* PbCuLa3Se7 (No. 173): PET-OMat-S (machine-learned potential) (remark: without LO-TO splitting) top optical phonon 213 cm⁻¹
* CH4N2O (P21212), at 1 GPa: PET-MAD-S 1.6+D3(BJ) (machine-learned potential) (remark: without LO-TO splitting) top optical phonon 3606 cm⁻¹
* HgPb3SSe3 (No. 6): PET-OMAD-S (machine-learned potential) (remark: without LO-TO splitting) top optical phonon 226 cm⁻¹
* antimony selenoiodide (No. 186): rev-vdW-DF2 (remark: without LO-TO splitting) top optical phonon 198 cm⁻¹ [lab value: SbSeI (Pnma): highest zone-centre phonon 206 cm⁻¹ (film, Raman scattering)]
* Al4InAs4Sb (No. 119): GGA-PBEsol (remark: without LO-TO splitting) top optical phonon 364 cm⁻¹
* ZnNi4Sc (No. 216): SevenNet-l3i5 (machine-learned potential) (remark: without LO-TO splitting) top optical phonon 354 cm⁻¹
* MoCa3O6 (No. 12): PET-OMAD-S (machine-learned potential) (remark: without LO-TO splitting) top optical phonon 775 cm⁻¹
* PtRu5Nb4 (No. 12): GGA-PBEsol (remark: without LO-TO splitting) top optical phonon 246 cm⁻¹
* montroydite (mercuric oxide) (No. 62), +0.75% [100] uniaxial strain: PBEsol+D3(BJ) (remark: doubtful: it relaxed to a cell whose proportions differ from the given one's by over 8%; without LO-TO splitting) top optical phonon 459 cm⁻¹
* BiLi9Sb2 (No. 71), +1.5% isotropic strain within the (001) plane: GGA-PBEsol (remark: without LO-TO splitting) top optical phonon 392 cm⁻¹
* C14H14N4O6 (No. 2), at 1.5 gigapascals: rVV10 (remark: without LO-TO splitting) top optical phonon 3319 cm⁻¹
* Ga3CoSc3Ge2 (No. 189): GGA-PBEsol (remark: without LO-TO splitting) top optical phonon 270 cm⁻¹